We ran HSE06+D3(BJ) on SnPtS2TeSe (space group C2/m) and found that its calculated smallest direct gap is 1.302 eV. We ran DFT-PBEsol on SnInCu (space group P4₂/mmc) and found that its formation energy from the elements is -0.03 eV/atom. We ran DFT-PBEsol on ZrNbSe4 (space group I-4m2) (-0.5% uniaxial strain along [001]) and found that its mean transverse strain ε_trans is 0.026 %. We ran DFT-PBEsol on ordered In₀.₂Ga₀.₄Al₀.₄P (space group Imm2) and found that its reciprocal of the direction-averaged inverse hole effective mass is 0.281 m_e, its Voigt–Reuss–Hill shear modulus is 44.65 GPa, its Hill-averaged Young's modulus is 113.3 GPa, its Hill-averaged Poisson ratio is 0.269 and its calculated Vickers hardness (empirical relation) is 6.742 GPa. When BiLu₂AsO₈ (space group C2) (+1.2% (001) biaxial strain) is calculated with DFT-HSE06 (remark: doubtful: the cells may differ in a second way, such as a distortion that only some of them made, so their differences needn't come from the stated change), the calculated smallest direct gap is 3.065 eV. We ran DFT-PBEsol on Ni₃Sb (space group I4/mmm) and found that its formation energy from the elements is -0.16 eV/atom. As measured, Ni3Sb (δ, Pmmn) has a formation enthalpy of -75.3 kJ/mol. We ran r2SCAN+SOC on FeAl (space group Pm-3m) and found that its DOS near E_F (about ±0.2 eV) is 1.066 states/eV per atom, its largest atomic spin magnetic moment is 0.896 Bohr magnetons and its maximum magnitude of the site-projected orbital moment is 0.046 Bohr magnetons. In the lab, it shows an ordered moment of 0 μB (for Fe). When KSr2Ca3 (space group P4/mmm) is calculated with DFT-r2SCAN, the calculated energy gap is 0.00 eV. We ran MACE-MPA-0 (machine-learned potential) on SnZr₂ (space group I4/mmm) and found that its incompressibility is 114 GPa. When NiAuCo (space group I4mm) is calculated with SCAN, the net magnetization is 0.86 Bohr magnetons per atom. When BaCu2GeSe4 (space group I222) (+1.5% biaxial strain in the (001) plane, other dimensions held) is calculated with DFT-r2SCAN (remark: without LO-TO splitting), the highest optical phonon frequency at Γ is 271 cm-1. We ran DFT (LDA) on CsPdCl3 (space group C2/m) and found that its calculated smallest direct gap is 1.481 eV. We ran r2SCAN+D4 on KICl₂ (space group C2/c) and found that its mean high-frequency relative permittivity is 2.875 and its static refractive index n(0) averaged over directions is 1.696. When NbTl₂FrS₄ (space group I4̄2m) (+1.6% uniaxial deformation along [110]) is calculated with DFT-r2SCAN (remark: without LO-TO splitting), the highest optical phonon frequency at Γ is 419 cm-1. When Mo₂Ti₃ (space group R3̄m) is calculated with rMS-RPBEl, the DOS near E_F (about ±0.2 eV) is 1.234 states/eV per atom. We ran DFT-HSE06 on ErOF (space group R3̄m) and found that its calculated energy gap is 6.13 eV. We ran DFT-r2SCAN on FeTiF6 (space group P-1) (on the lattice of MnTiF6) and found that its largest atomic spin magnetic moment is 3.830 Bohr magnetons. We ran DFT-PBEsol on Mg₄Sb₂O (space group I4/mmm) and found that its incompressibility is 67 GPa. We ran DFT (LDA) on In4NPAs2 (space group R3m) (+2% uniaxial strain along [1-100]) and found that its V/N is 23.8 Å³/atom. When ordered GaSe₀.₇₅S₀.₂₅ (space group P6₃mc) (+2.4% biaxial (0001) strain at constant perpendicular cell length) is calculated with DD-r2SCANH, the calculated energy gap is 1.85 eV. When VTaGe (space group Imma) is calculated with MACE-MPA-0 (machine-learned potential) (remark: without LO-TO splitting), the highest optical phonon frequency at Γ is 338 cm-1. When SrBaB₂S₅ (space group P1) is calculated with DFT-r2SCAN, the mean high-frequency relative permittivity is 3.868 and the static refractive index n(0) averaged over directions is 1.967. When SnGaTi₂ (space group I4̄m2) is calculated with DFT-HSE06, the incompressibility is 124 GPa. When BaS₂ (space group Immm) is calculated with DFT-HSE06, the a-axis length is 5.390 Å, the lattice parameter b is 5.613 Å, the length of lattice vector c is 6.046 Å, the crystal density is 3.658 g/cm3, the nearest-neighbor distance averaged over all atoms is 2.460 Å and the minimum distance from S to its nearest neighbors is 2.091 Å. When BaS2 (YbS2 type, C2/c) is measured, the density is 3.84 g/cm³ (single crystal, X-ray density, X-ray diffraction).